At the HSE06@PBE level, 2H-WS₂ (-2.25% uniaxial strain along [11-20], other dimensions held) shows a calculated lowest direct band-gap energy E_dir of 2.454 eV. Experiment gives unstrained WS2 (P63/mmc) a smallest direct gap of 1.97 eV (spectroscopic ellipsometry).